[r2SCAN] TaPt2Ni (I-4m2): bulk modulus = 271 GPa
[MACE-MPA-0 (machine-learned potential)] Ti2NbVO8 (P2/m): bulk modulus = 158 GPa
[PET-OMat-S (machine-learned potential)] fcc Rh: bulk modulus = 244 GPa [experimental value: bulk modulus 270.4 GPa (300 K)]
[r2SCAN] InAl5As4Sb2 (P3m1): bulk modulus = 64 GPa
[GFN1-xTB (tight binding)] AlGa₃NAs₃ (No. 156): bulk modulus = 66 GPa
[PET-OMat-S (machine-learned potential)] InCo₂Y₂ (No. 71): bulk modulus = 85 GPa
[MACE-MPA-0 (machine-learned potential)] AuPtBa₄ (No. 12): bulk modulus = 10 GPa
[GFN1-xTB (tight binding)] Al₆NP₄As (No. 156): bulk modulus = 72 GPa
[PET-OMat-S (machine-learned potential)] Sr₃As₂ (No. 71): bulk modulus = 24 GPa
[PBEsol] MgBaO₂ (No. 123): bulk modulus = 93 GPa
[AM05] FeBe₄Si (No. 216): bulk modulus = 183 GPa
[MACE-MPA-0 (machine-learned potential)] Ti2MnFeNi2Al2 (P-4m2): bulk modulus = 148 GPa
[r2SCAN] CdZn₄La₆Si (No. 65): bulk modulus = 51 GPa
[PET-OMat-S (machine-learned potential)] Y2Pd2O5 (P42/m): bulk modulus = 136 GPa
[vdW-DF2] CdBi2 (P-3m1): bulk modulus = 20 GPa
[Stillinger-Weber (force field)] Zn₃HgSe₃Te (No. 44): bulk modulus = 65 GPa
[r2SCAN+D3(BJ)] CO2 (P42/mnm): bulk modulus = 9 GPa [experimental value: CO2 (Pa-3): bulk modulus 6.35 GPa (150 K, adiabatic)]
[MACE-MPA-0 (machine-learned potential)] UAu4Al (F-43m): bulk modulus = 104 GPa
[PET-MAD-S 1.6 (machine-learned potential)] Al₂In₃As₅ (No. 166): bulk modulus = 71 GPa
[PET-OMAD-S (machine-learned potential)] VNbO₅ (No. 9): bulk modulus = 105 GPa
[PET-OMat-S (machine-learned potential)] Ru₂CeSb₂ (No. 139): bulk modulus = 100 GPa
[MACE-MPA-0 (machine-learned potential)] MgCdZnSe3 (P63mc): bulk modulus = 46 GPa
[PBEsol] Ti₅Ru₆W (No. 65): bulk modulus = 248 GPa
[PBEsol] NiAl (P213): bulk modulus = 167 GPa [experimental value: NiAl (Pm-3m): bulk modulus 158 GPa]